PBE predicts that Fe4Co3O2 [I4/mmm] has an average volume per atom of 10.8 Å³ per atom.
r2SCAN gives K2CaSi4 [P2_1/m] (treated as non-magnetic) an average volume per atom of 28.0 Å³ per atom.
PBE+U predicts that NbV2O6 [Pmn2_1] has an average volume per atom of 11.0 Å³ per atom.
r2SCAN+D4 predicts that Bi2Ge2As2Se3 [P-3m1] has an average volume per atom of 26.8 Å³ per atom.
r2SCAN predicts that LaScSb [I4/mmm] (no spin) has an average volume per atom of 28.8 Å³ per atom.
r2SCAN gives ZrPd2Zn [Pmma] an average volume per atom of 16.1 Å³ per atom.
r2SCAN predicts that Ba2MgB6O12 [P-3m1] has an average volume per atom of 12.2 Å³ per atom. Measurements on Ba2MgB6O12 (R-3) find a volume of 11.57 Å³/atom (293 K, diffraction).
r2SCAN+U predicts that Tl2NiMnO6 [R-3] has an average volume per atom of 11.1 Å³ per atom.